Simulation summary

Within LDA, tetragonal FeNiAl2 (P4/mmm) (remark: doubtful: it includes the strain energy of another functional's geometry) is found to have a formation energy of -0.6 eV/atom. As measured, AlFe0.5Ni0.5 (alloy, Pm-3m) has a formation enthalpy of -89 kJ/mol, or -0.4612 eV/atom (high-temperature direct synthesis calorimetry). orthorhombic AuC6F5 (Cmcm) was studied in LDA, where its formation energy equals -0.7 eV/atom.